[PBEsol] Hf4InC2Bi [P-6m2, No. 187]: volume per atom = 17.4 Å³/atom
[HSE06] CoPSe [P21/c], at 3 GPa: volume per atom = 14.4 Å³/atom
[PBEsol] face-centered cubic platinum: volume per atom = 15.0 Å³/atom [observed: volume = 15.08 Å³/atom (diffraction)]
[PBEsol] KLi2LaBi2 [P-3m1]: volume per atom = 29.7 Å³/atom